1. LuYLi6P4 (C2/m): DFT-PBEsol lowest optical phonon at the zone centre (negative if imaginary) 96.53 cm⁻¹
2. GeS2 (I-42d): rev-vdW-DF2 (remark: doubtful: it relaxed to a cell whose proportions differ from the given one's by over 8%) lowest optical phonon at the zone centre (negative if imaginary) 96.74 cm⁻¹
3. SrThRbCsS4 (P2/m): DFT-PBEsol lowest optical phonon at the zone centre (negative if imaginary) 49.17 cm⁻¹, mean electronic relative permittivity 4.593, long-wavelength refractive index (mean over directions) 2.143
4. Ti2SSeTe2 (P3m1): vdW-DF-C09 lowest optical phonon at the zone centre (negative if imaginary) 27.56 cm⁻¹
5. MgBe3SeTe3 (R3m): DFT-HSE06 lowest optical phonon at the zone centre (negative if imaginary) 39.04 cm⁻¹
6. SrCaPCl (P3m1): DFT-PBEsol lowest optical phonon at the zone centre (negative if imaginary) 103.7 cm⁻¹, mean electronic relative permittivity 4.767, mean lattice thermal conductivity at 300 K 4.793 W/(m K), lattice thermal conductivity across the c axis at 300 K 5.789 W/(m K), lattice thermal conductivity along the c axis at 300 K 2.801 W/(m K), mean lattice thermal conductivity at 300 K with a single isotope of each element 4.836 W/(m K)
7. ordered K1.5Na0.5S (P-4m2): SevenNet-0 (machine-learned potential) lowest optical phonon at the zone centre (negative if imaginary) 51.04 cm⁻¹
8. cadmium pyrophosphate (Cd2P2O7) (C2/m), with the lattice vectors of Co2P2O7: DFT-PBEsol lowest optical phonon at the zone centre (negative if imaginary) -75.41 cm⁻¹
9. TlGaSrS4 (P4/nbm): DFT-PBEsol lowest optical phonon at the zone centre (negative if imaginary) 42.10 cm⁻¹, mean electronic relative permittivity 6.979, long-wavelength refractive index (mean over directions) 2.642, birefringence (extraordinary less ordinary index) 0.505
10. zircon-type lutetium orthophosphate (I4_1/amd), -3% uniaxial deformation along [001]: DFT-r2SCAN lowest optical phonon at the zone centre (negative if imaginary) 111.2 cm⁻¹, mean lattice thermal conductivity at 300 K 17.13 W/(m K), lattice thermal conductivity across the c axis at 300 K 14.86 W/(m K), lattice thermal conductivity along the c axis at 300 K 21.67 W/(m K), mean lattice thermal conductivity at 300 K with a single isotope of each element 17.15 W/(m K) [observed: unstrained LuPO4 (I41/amd): thermal conductivity 11.97 W/(m K) (polycrystal, 98% dense, 293 K, from thermal diffusivity and specific heat)]
11. ZnRhIr2 (I-4m2): SevenNet-0 (machine-learned potential) lowest optical phonon at the zone centre (negative if imaginary) 108.2 cm⁻¹
12. Sr2HFCl2 (P-4m2): optPBE-vdW lowest optical phonon at the zone centre (negative if imaginary) 100.3 cm⁻¹
13. Sc4PSe3 (Pm-3m), +2% biaxial strain in the (111) plane, other dimensions held: DFT-r2SCAN lowest optical phonon at the zone centre (negative if imaginary) 80.52 cm⁻¹
14. AlGaB2P4 (Amm2): DFT-HSE06 lowest optical phonon at the zone centre (negative if imaginary) 112.8 cm⁻¹
15. Z phase (CrNbN), +1% uniaxial deformation along [001]: DFT-PBEsol lowest optical phonon at the zone centre (negative if imaginary) 138.1 cm⁻¹
16. Al4ZnMgO8 (R3m): DFT-r2SCAN lowest optical phonon at the zone centre (negative if imaginary) 204.2 cm⁻¹, mean lattice thermal conductivity at 300 K 22.64 W/(m K), lattice thermal conductivity across the c axis at 300 K 22.46 W/(m K), lattice thermal conductivity along the c axis at 300 K 23.00 W/(m K), mean lattice thermal conductivity at 300 K with a single isotope of each element 23.24 W/(m K)
17. Ga4Se3S2 (C2/m): DFT-PBEsol lowest optical phonon at the zone centre (negative if imaginary) 65.61 cm⁻¹
18. Zn6PbS6Se (R3m), on the lattice of Zn6HgS6Se: DFT-PBEsol lowest optical phonon at the zone centre (negative if imaginary) -33.73 cm⁻¹
19. Mo2Zr5 (I4/mmm): DFT-r2SCAN lowest optical phonon at the zone centre (negative if imaginary) 13.63 cm⁻¹
20. SnAl3Co4 (P4/mmm): DFT-r2SCAN lowest optical phonon at the zone centre (negative if imaginary) 91.42 cm⁻¹
21. YAsO2F2 (P-4m2): SevenNet-0 (machine-learned potential) lowest optical phonon at the zone centre (negative if imaginary) -339.9 cm⁻¹
22. SbAlPAs (Cc), on the lattice of TlAlPAs: DFT-PBEsol lowest optical phonon at the zone centre (negative if imaginary) -25.03 cm⁻¹
23. Cu3Au2 (R-3m): MACE-MPA-0 (machine-learned potential) lowest optical phonon at the zone centre (negative if imaginary) 66.33 cm⁻¹
24. LuB6 (Pm-3m): rev-vdW-DF2 lowest optical phonon at the zone centre (negative if imaginary) 190.1 cm⁻¹
25. LaAlSb2S6 (R3m): PET-OMAD-S+D3(BJ) (machine-learned potential) lowest optical phonon at the zone centre (negative if imaginary) 26.63 cm⁻¹
26. Ti3HfSi2C6 (P3m1): MACE-MPA-0 (machine-learned potential) lowest optical phonon at the zone centre (negative if imaginary) 48.55 cm⁻¹
27. cesium hexachloroantimonate(V) (CsSbCl6) (R-3): DFT-PBEsol lowest optical phonon at the zone centre (negative if imaginary) 33.80 cm⁻¹, mean electronic relative permittivity 3.142, long-wavelength refractive index (mean over directions) 1.772, birefringence (extraordinary less ordinary index) 0.039
28. Ru2LaSiAs (I4mm): DFT-r2SCAN lowest optical phonon at the zone centre (negative if imaginary) 114.6 cm⁻¹
29. Zn2HgCdS4 (P-42m), sheared by +5.4% between the [110] and [001] axes: DFT-r2SCAN lowest optical phonon at the zone centre (negative if imaginary) 41.81 cm⁻¹
30. boron nitride (BN) (P-6m2), -3% uniaxial deformation along [1-100]: GFN1-xTB (tight binding) lowest optical phonon at the zone centre (negative if imaginary) 10.93 cm⁻¹
31. LiRb2CsF4 (Imm2): PBE0 lowest optical phonon at the zone centre (negative if imaginary) 34.12 cm⁻¹
32. ZnCaSrAs2 (Cmc2_1), (100) plane strained biaxially by -0.8%: DFT-HSE06 lowest optical phonon at the zone centre (negative if imaginary) 78.15 cm⁻¹